Calculated properties

A freestanding sheet of Zr<sub>3</sub>SeS<sub>5</sub> was studied in GGA-PBEsol, where its ionization energy equals 6.20 eV.
Mg<sub>3</sub>CdZn<sub>2</sub>O<sub>6</sub> [#8] (ε = +3% along [010], all other strain components zero) was studied in MACE-MPA-0 (machine-learned potential), where its energy relative to the unstrained cell equals 5.646 meV/atom and its uniaxial stress, positive in tension equals 4.518 GPa.
CdI2-type FeBr<sub>2</sub> (+1% strain applied along the [11-20] axis) was studied in HSE, where its net moment equals 1.33 μB/atom. As measured, unstrained FeBr2 (P-3m1) has a saturation moment per atom of 1.416 μB (in a saturating field, 4.2 K, magnetization above the metamagnetic transition at 3.15 T).
rutile TiO<sub>2</sub> ((001)-plane biaxial strain: -1%) was studied in GFN1-xTB (tight binding), where its calculated smallest direct gap equals 1.464 eV. In experiments on unstrained TiO2 (rutile, P42/mnm), the smallest direct gap is 3.2 eV.
Within r2SCAN+rVV10, HfGeTi2O8 [Pmm2] (-3% biaxial strain in the (001) plane) (remark: doubtful) is found to have a mean electron mass of 3.69 m_e.
Within MEAM (force field), Mn2Fe3Ni5 [P2/m] (+3% biaxial strain in the (001) plane, other dimensions held) (remark: doubtful: it relaxed to a cell whose proportions differ from the given one's by over 8%) is found to have an energy relative to the unstrained cell of 22.73 meV/atom and a mean in-plane stress, positive in tension of 9.693 GPa.
Within LDA, Mo<sub>3</sub>S<sub>4</sub>Se<sub>2</sub> [#156] is found to have an energy of formation of -0.77 eV/atom.
Within HSE06@PBE, monoclinic GaAlO3 [C2/m] (+5.4% shear strain between [010] and [001]) is found to have a calculated band gap of 5.17 eV. When GaAlO3 (alloy, R-3c) is measured, the band gap is 6.45 eV (film, XPS energy-loss onset).
Within GGA-PBE, ferroelectric LiTaO<sub>3</sub> [#161] ((0001)-plane biaxial strain: +2.4%) is found to have a lattice constant a of 5.318 Å, a lattice constant c of 13.74 Å, a density of 6.982 g/cm³, a mean distance to the nearest neighbour of 1.978 Å, a shortest distance from Li to its first shell of neighbours of 2.151 Å and a longest distance from Li to its first shell of neighbours of 2.329 Å. In experiments on unstrained LiTaO3 (R3c), a = 5.154, c = 13.784 Å (298 K, melt Ta/Li ratio 1.000). In experiments on unstrained LiTaO3 (trigonal, R3c), the density is 7.451 g/cm³ (293 K).
Sn<sub>2</sub>GeSeTe<sub>2</sub> [#164] ((0001)-plane biaxial strain: -1.6%) was studied in GGA-PBE (remark: doubtful), where its energy relative to the unstrained cell equals 3.097 meV/atom.
HfTiNb<sub>2</sub>C<sub>2</sub>N<sub>2</sub> [#156] (-1% strain applied along the [11-20] axis) was studied in r²SCAN, where its volume equals 10.9 Å³/atom.
CoAuSn<sub>2</sub> [#164] (cell parameters taken from CoCuSn<sub>2</sub>) was studied in GGA-PBE, where its density of states within about 0.2 eV of the Fermi level equals 0.476 states/eV per atom and its mean Fermi velocity equals 7.007 10⁵ m/s.
Within LDA, Sc<sub>2</sub>Ge<sub>2</sub>S<sub>5</sub> [#164] is found to have a hole mass (harmonic mean over directions) of 0.395 m_e, a shear modulus (Hill average) of 30.69 GPa, a Young's modulus (Hill average) of 77.50 GPa, an elastic constant C11 of 128.9 GPa and an elastic constant C12 of 34.76 GPa.
IrCuAl<sub>4</sub> [#123] was studied in MACE-MPA-0 (machine-learned potential) (remark: without LO-TO splitting), where its top optical phonon equals 350 cm-1.
TiSeTe [#156] was studied in LDA, where its volume equals 22.4 Å³/atom.
Nb<sub>2</sub>W<sub>2</sub>Se<sub>7</sub>Te [#8] ((100)-plane biaxial strain: +1.5%) was studied in PBE+D3(BJ), where its energy relative to the unstrained cell equals 5.307 meV/atom and its mean in-plane stress, positive in tension equals 2.838 GPa.
Within r2SCAN+D3(BJ), a sheet of Bi2S3 (on the lattice of Bi2Se3) is found to have a calculated smallest direct gap of 1.652 eV.
VHfSi2 [Pmmm] was studied in GGA-PBE, where its density of states within about 0.2 eV of the Fermi level equals 0.712 states/eV per atom, its mean Fermi velocity equals 4.054 10⁵ m/s, its shear modulus (Hill average) equals 57.91 GPa, its Young's modulus (Hill average) equals 152.7 GPa, its Poisson's ratio (Hill average) equals 0.319 and its longitudinal speed of sound in a polycrystal equals 5.297 km/s.
Fe<sub>4</sub>PtNi<sub>2</sub> [#166] (cell parameters taken from Fe<sub>4</sub>CoNi<sub>2</sub>) was studied in GGA-PBE, where its net moment equals 1.80 μB/atom.
ScInN2 [P4/mmm] was studied in GGA-PBEsol, where its mean electron mass equals 0.11 m_e.
Within SevenNet-l3i5+D3(BJ) (machine-learned potential), BiSbSe<sub>2</sub>Te [#160] is found to have a lowest optical phonon at the zone centre (negative if imaginary) of 44.18 cm⁻¹.
Within r²SCAN, TaW<sub>3</sub>Mo<sub>2</sub>N<sub>6</sub> [#156] ((0001)-plane biaxial strain: -0.8%) is found to have a density of states within about 0.4 eV of the Fermi level of 0.481 states/eV per atom, an energy relative to the unstrained cell of 3.038 meV/atom and a mean in-plane stress, positive in tension of -5.505 GPa.
Within GGA-PBE, Ag<sub>5</sub>CuSn<sub>2</sub> [#25] ((010)-plane biaxial strain: -3%) is found to have a volume of 18.4 Å³/atom.
B2 HfCo [#221] was studied in r²SCAN, where its bulk modulus equals 154 GPa.